Calculated properties

With r2SCAN, we obtain for BaMg₄Sn₃ (P4/mmm) an atomic volume of 28 Å³/atom.
With r2SCAN+rVV10, we obtain for Li₄Pa₃Se₈ (R3̄m) an atomic volume of 27 Å³/atom.
Calculations on SrCaRh₂In₄ (Amm2) with r2SCAN yield an atomic volume of 23 Å³/atom.
With r2SCAN, we obtain for Y₇Ni₂Se₂ (Imm2) an atomic volume of 25 Å³/atom.
Calculations on Zr6Ni2N (C2/m) with r2SCAN yield an atomic volume of 18 Å³/atom.
With r2SCAN+rVV10, we obtain for Mg5Sb3 (Cm) an atomic volume of 28 Å³/atom.
Calculations on Pd₉AgBi₂ (P4/mmm) with r2SCAN yield an atomic volume of 17 Å³/atom.
With r2SCAN, we obtain for Fe₆CoPd (R3̄m) an atomic volume of 12 Å³/atom.
With r2SCAN, we obtain for GdCoC₂ (Amm2) an atomic volume of 12 Å³/atom.
With r2SCAN+rVV10, we obtain for Pb₆Bi₂Po₂S₇ (R3̄m) an atomic volume of 28 Å³/atom.
With r2SCAN+rVV10, we obtain for TiSnTe₂ (R3̄m) an atomic volume of 29 Å³/atom.
Calculations on C₈H₂Cl₂O₄Zn (P2₁/c) with r2SCAN+rVV10 yield an atomic volume of 13 Å³/atom.
With r2SCAN, we obtain for Ba₅GaSi₂ (I4/mcm) an atomic volume of 39 Å³/atom.
Calculations on BaFeGe₃ (I4mm) with r2SCAN yield an atomic volume of 21 Å³/atom.
With r2SCAN, we obtain for Mn₂Ru₃Al (Cmmm) an atomic volume of 13 Å³/atom.
Calculations on Cs2(N3)I (P4/mbm) with r2SCAN+rVV10 yield an atomic volume of 29 Å³/atom.
As measured, LiSr2InB4O10 (P21/c) has a volume of 11.30 Å³/atom (diffraction). With r2SCAN, we obtain for LiSr₂InB₄O₁₀ (P2₁/c) an atomic volume of 11 Å³/atom.
With r2SCAN+rVV10, we obtain for NH₄PO₂F₂ (Pnma) an atomic volume of 10 Å³/atom.
Calculations on Ti6RuRh5 (Immm) with r2SCAN yield an atomic volume of 15 Å³/atom.
With r2SCAN, we obtain for Y₄Sc (I4/mmm) an atomic volume of 32 Å³/atom.
With r2SCAN, we obtain for AgAu₁₄Bi (P4/mmm) an atomic volume of 18 Å³/atom.
Calculations on Sr₂GeAsP (P2₁/m) with r2SCAN+rVV10 yield an atomic volume of 27 Å³/atom.
In experiments on CsCoF4 (I-4c2), the volume is 16.57 Å³/atom (diffraction). Calculations on CsCoF₄ (P1̄) with r2SCAN+U yield an atomic volume of 18 Å³/atom.
Calculations on NaYAs₂O₇ (C2) with r2SCAN yield an atomic volume of 14 Å³/atom.